Crystal & Space group & Case & Functional & Result & experiment \\
\hline
GaGeO$_{3}$ & P$\bar{3}$1m & - & PBEsol & elastic constant C$_{13}$ 69.24 GPa; elastic constant C$_{33}$ 176.1 GPa; elastic constant C$_{44}$ 37.47 GPa; isotropic Poisson ratio (VRH) 0.303 & - \\
YAuSi & P63mc & Zr substituting for Y, 1 in 8 & PBEsol & ΔE$_{sub}$ 1.0 eV & - \\
(0 1 0)-oriented BaZn$_{2}$Sb$_{2}$ surface & Pnma & 6.7 Å film & HSE06 & valence band maximum below the vacuum level 4.2 eV & - \\
Pb$_{2}$SeTe & Pmmn & - & HSE06 & calculated smallest direct gap 0.886 eV & PbSe0.5Te0.5 (alloy, Fm-3m): band gap 0.3 eV (300 K, optical gap) \\